Calculated properties

Formula & Symmetry & Case & Theory & Volume [Å³/atom] & lab value \\
\hline
orthorhombic beryllium silicon nitride & Pna2₁ & +0.75% biaxial strain in the (001) plane & PET-OMAD-S (machine-learned potential) & 8.5 & unstrained BeSiN2 (Pna21): volume = 8.36 Å³/atom (diffraction) \\